Calculated properties

Formula & Symmetry & measured & Theory & Result \\
\hline
hexagonal HgCr2Se4 & P6_3mc, no. 186 & HgCr2Se4 (Fd-3m): ordered moment = 3 μB (for Cr, 2 K, saturation magnetization per Cr ion); HgCr2Se4 (spinel, Fd-3m): saturation moment per atom = 0.806 μB & DFT (r2SCAN) & largest atomic moment 3.03 μB; magnetisation 0.45 T; lead of parallel spins over the best other order 3 meV per magnetic atom \\
Au2MnAl & P4/mmm & Au2MnAl (Fm-3m): saturation magnetisation = 0.406 T (0 K) & DFT (r2SCAN) & largest atomic moment 4.08 μB; magnetisation 0.00 T; size of the spin polarisation at Fermi level 0.0 %; lead of parallel spins over the best other order -173 meV per magnetic atom \\
VMnFeSi & F-43m & - & DFT (r2SCAN) & net magnetic moment 0.00 μB/atom \\
double perovskite Sr2CuWO6 & - & - & r2SCAN+rVV10 & density 7.02 g/cm³; energy above competing phases 11 meV/atom \\
hexagonal V2OsC & P6_3/mmc, no. 194 & - & DFT (r2SCAN) & volume 11.4 Å³/atom \\
orthorhombic WNi2Ir & Pmmn, no. 59 & - & DFT (r2SCAN) & shear modulus 103 GPa; Young's modulus 276 GPa \\
In2WO4 & C2/c & - & DFT (PBE) & volume 28.0 Å³/atom \\
β-RbCuC2 & - & - & DFT (r2SCAN) & formation energy 0.24 eV/atom \\
cubic CsRb2As & Fm-3m, no. 225 & - & AFQMC on cohesion (with the RPA's size correction) & cohesive energy by AFQMC 1.70 eV per atom; share of the cohesive energy that comes from correlation 70 % \\
CaMn4O8 & Pmmn & - & r2SCAN+U & largest atomic moment 3.29 μB; magnetisation 0.00 T; lead of parallel spins over the best other order -4 meV per magnetic atom \\
Na3AlH6 & Fm-3m & - & DFT (r2SCAN) & shear modulus 16.5 GPa; Young's modulus 42 GPa \\
rhombohedral YNb4N5 & R-3m, no. 166 & - & DFT (r2SCAN) & shear modulus 190 GPa; Young's modulus 470 GPa \\
Mn6Ir2N & P4/mmm & - & DFT (PBE) & formation energy -0.23 eV/atom \\
tetragonal CsGaCl4 & P-42_1c, no. 114 & - & DFT (PBE) & density 2.46 g/cm³; energy above competing phases -102 meV/atom; cohesive energy 3.09 eV/atom \\
orthorhombic ScPtB2 & Pnma, no. 62 & - & DFT (r2SCAN) & density 9.17 g/cm³; energy above competing phases 97 meV/atom; cohesive energy 6.27 eV/atom; states at Fermi level 0.25 per eV per atom \\
trigonal Sr2CrRuO6 & P-3m1, no. 164 & - & DFT (r2SCAN) & net magnetic moment 0.00 μB/atom \\
Ba3Mn2Ni4P6 & I4/mmm & - & DFT (r2SCAN) & volume 19.3 Å³/atom \\
cubic Ba2Sn & Fm-3m, no. 225 & - & hybrid DFT (HSE06) & calculated least direct gap 0.50 eV \\
tetragonal Li2CuAlP2 & I-42d, no. 122 & - & r2SCAN+rVV10 & net magnetic moment 0.00 μB/atom \\
cubic Sr3Zn3Sb4 & I-43d, no. 220 & - & a learned potential, which relaxed it where DFT didn't & volume, as a learned potential alone relaxes it 25.93 Å³ per atom; formation energy, as a learned potential alone relaxes it -0.733 eV per atom; energy above rivals, as a learned potential alone relaxes it 69 meV per atom \\
tetragonal Ba2FeUO6 & I4/mmm, no. 139 & - & r2SCAN+U & lead of parallel spins over the best other order -1.7 meV per magnetic atom \\
monoclinic ReMn3B4 & Pm, no. 6 & - & DFT (r2SCAN) & density 9.13 g/cm³; energy above competing phases 3 meV/atom; cohesive energy 5.69 eV/atom; states at Fermi level 0.31 per eV per atom \\
hexagonal CeB2 & P6/mmm, no. 191 & - & DFT (PBE) & shear modulus 133.9 GPa; Young's modulus 310 GPa \\
LiPt2Zn & I4/mmm & - & DFT (r2SCAN) & volume 13.6 Å³/atom \\
L21 Pd2MnGe & - & saturation moment per atom = 0.8 μB (L21, spontaneous magnetisation at 4.2 or 5 K) & DFT (r2SCAN) & largest atomic moment 4.11 μB; magnetisation 0.85 T; size of the spin polarisation at Fermi level 6 %; lead of parallel spins over the best other order 19 meV per magnetic atom \\
monoclinic Ba2LaBiO6 & C2/m, no. 12 & optical gap = 1.77 eV (monoclinic double perovskite, powder, diffuse reflectance) & hybrid DFT (HSE06) & calculated band gap 3.50 eV \\
Ge & P-3m1 & Ge (Fd-3m): cohesive energy = 3.9 eV per atom (sublimation energy); Ge (diamond cubic, Fd-3m): density = 5.323 g/cm³ (293 K) & DFT (r2SCAN) & density 5.29 g/cm³; energy above competing phases 127 meV/atom; cohesive energy 3.75 eV/atom; states at Fermi level 0.13 per eV per atom \\
trigonal LiInP2Se6 & P-31c, no. 163 & - & r2SCAN+rVV10 & net magnetic moment 0.00 μB/atom \\
tetragonal ScAu2GaSi & I4mm, no. 107 & - & DFT (r2SCAN) & net magnetic moment 0.00 μB/atom \\
trigonal CaZn2As2 & P-3m1, no. 164 & - & DFT (r2SCAN) & formation energy -0.81 eV/atom \\
Ca2Cu(AsO4)2·2H2O & P21/c & - & DFT (r2SCAN) & volume 10.7 Å³/atom \\
rhombohedral (C3N3Cl3)(Cl2)3 & R3, no. 146 & - & PBE+D3 & formation energy -0.07 eV/atom \\